Calculated properties

- zinc-blende CdTe (F-43m), +0.5% uniaxial strain along [111]: Stillinger-Weber (force field) volume 34 Å³/atom [measured: unstrained CdTe (F-43m): volume 34.01 Å³/atom (diffraction)]